First-principles data

PBE run on double perovskite Ca2TiSiO6, uniaxial strain ε = +2.4% along [001] finished: V/N = 10.6 Å^3/atom [lab value: unstrained Ca2TiSiO6 (Fm-3m): volume = 10.17 Å³/atom (diffraction)]